compound	space group	system	method	remark	highest phonon wavenumber at q = 0 (without LO–TO splitting) [cm⁻¹]	observed
BiKTe₂	#166	(0001) biaxial strain, ε_∥ = +1.6%, ε_⊥ = 0	r²SCAN	without LO-TO splitting	124	-
SnCdO₃	#155	-	SevenNet-l3i5+D3(BJ) (machine-learned potential)	without LO-TO splitting	611	-
sphalerite ZnTe	-	-2% equibiaxial strain in (110)	GGA-PBE	without LO-TO splitting	180	unstrained ZnTe (zinc blende, F-43m): highest zone-centre phonon 177 cm⁻¹ (single crystal, 300 K, off-resonance Raman)
BiBeLi	#129	-	WC	doubtful; without LO-TO splitting	529	-
RbYS2	R-3m	-	r²SCAN	without LO-TO splitting	274	-
TaCr4CN4	P3m1	-	MACE-MPA-0 (machine-learned potential)	without LO-TO splitting	549	-
MoW₂Si₆	#21	-	GGA-PBEsol	without LO-TO splitting	422	-
rhombohedral Sb	#166	-	PET-OMAD-S (machine-learned potential)	without LO-TO splitting	135	highest zone-centre phonon 150.8 cm⁻¹ (single crystal, 290 K, femtosecond pump-probe reflectivity)